DFT results

Task: estimate the GGA-PBEsol result for rock-salt VN [Fm-3m].
Answer: K0 341 GPa
Experiment gives VN (Fm-3m) a bulk modulus of 267.7 GPa (film, from elastic constants measured by line-focus acoustic microscopy).

Task: estimate the MACE-MPA-0 (machine-learned potential) result for Ag3Hg [Pm-3m].
Answer: K0 74 GPa

Task: estimate the mBJ result for CsTlCl3 [Fm-3m] (under uniaxial strain of +2% in the [111] direction).
Answer: calculated energy gap 1.5 eV
Experimentally, unstrained CsTlCl3 (double perovskite) has a band gap of 2.5 eV (indirect).

Q: What does optB88-vdW give for In3Al4P5As2 [Cm]?
A: The direction-averaged hole mass mh (harmonic mean) is 0.388 m₀.

Task: estimate the DFT-LDA result for IrPtSi2 [Pmn21].
Answer: density of states N(E) averaged over approximately EF ± 0.2 eV 0.131 states/eV per atom

Task: estimate the MACE-MPA-0 (machine-learned potential) result for MgCdZnS3 [P3m1].
Answer: formation energy per atom -0.9 eV/atom

Task: estimate the GGA-PBE result for GaAlPSb [Pm] (remark: doubtful: it includes the strain energy of another functional's geometry).
Answer: energy relative to the Pmm2 ordering -0.506 meV/atom

Task: estimate the GGA-PBE result for BaPt2S3 [P41212].
Answer: electron band mass 0.99 m₀

Task: estimate the MACE-MPA-0 (machine-learned potential) result for KSrNbSbO6 [F-43m] (remark: without LO-TO splitting).
Answer: top zone-centre optical mode 578 1/cm

Task: estimate the GGA-PBE result for Ba2ZrPbO6 [P4/mmm] (remark: doubtful: the gap is so narrow that the bands may be inverted).
Answer: direction-averaged hole mass mh (harmonic mean) 1.564 m₀

Task: estimate the GGA-PBE result for CsCl-type RuAl (biaxial ε∥ = -0.5%, (111) plane).
Answer: lowest q = 0 optical phonon frequency ν_opt (minus sign if imaginary) 307.0 1/cm

Q: What does PET-OMat-S (machine-learned potential) give for FeNi2 [I4/mmm]?
A: The V/N is 11 A^3/atom.

Task: estimate the GGA-PBEsol result for ordered Hf0.4Zr0.6O2 [C2/m] (shear strain of +4.5% between the [001] and [010] directions).
Answer: E_strain 4.784 meV/atom and τ 3.185 GPa

Q: What does MACE-MPA-0 (machine-learned potential) give for Tl3Cl2Br [P-6m2]?
A: The formation energy per atom is -1.1 eV/atom.

Q: What does DFT-LDA give for LiYPCl [R3m] (biaxial ε∥ = +2.25%, (0001) plane)?
A: The electron band mass is 0.82 m₀.

Task: estimate the DFT-LDA result for LiAgFeTe2 [C2/m] (at 6 gigapascals) (remark: not the ground state).
Answer: density of states N(E) averaged over approximately EF ± 0.2 eV 0.994 states/eV per atom, spin polarisation near the Fermi level -66.85 % and maximum spin magnetic moment on a single atom 2.568 Bohr magnetons

Task: estimate the DFT-LDA result for Cd3SeTe2 [Imm2].
Answer: calculated energy gap 0.5 eV

Task: estimate the PBEsol+D3 result for wurtzite GaAs (biaxially strained by +2% in the (10-10) plane, cell otherwise fixed).
Answer: E_strain 9.662 meV/atom and mean in-plane stress σ∥ (positive = tensile) 3.232 GPa

Q: What does GW (G0W0@PBE) give for PbTe [P63/mmc] (biaxial ε∥ = -1.5%, (0001) plane) (remark: doubtful: the step to a band edge, which was taken from another method's bands, may not hold here)?
A: The calculated smallest valence-to-conduction band gap at the same k-point is 0.480 eV.
When unstrained PbTe (rocksalt, Fm-3m) is measured, the smallest direct gap is 0.32 eV (300 K, direct).

Q: What does GFN1-xTB (tight binding) give for In2GaAl3P6 [Cm] (under uniaxial strain of +1% in the [010] direction)?
A: The V/N is 23 A^3/atom.

Task: estimate the Stillinger-Weber (force field) result for ordered Cd0.5Zn0.5S0.75Se0.25 [P3m1].
Answer: single-crystal elastic constant C44 36.96 GPa, Poisson's ratio νH in the Hill approximation 0.265, longitudinal wave speed cL in a polycrystal 5.085 km s⁻¹, aggregate shear-wave velocity VS 2.875 km s⁻¹ and elastic-constant Debye temperature TD 334.4 K

Q: What does HSE give for a sheet of InGaSe2 (+2% biaxial strain in its plane)?
A: The calculated smallest valence-to-conduction band gap at the same k-point is 2.242 eV.

Q: What does LAK give for BaMnF4 [Cmc21] (spin polarisation off) (remark: doubtful: it includes the strain energy of another functional's geometry)?
A: The energy difference ΔE with respect to the ferromagnetically initialised state is 3681 meV per Mn atom.

Q: What does PET-OMat-S (machine-learned potential) give for ScCuSTe [Pmm2] (-2% uniaxial strain along [001]) (remark: without LO-TO splitting)?
A: The top zone-centre optical mode is 371 1/cm.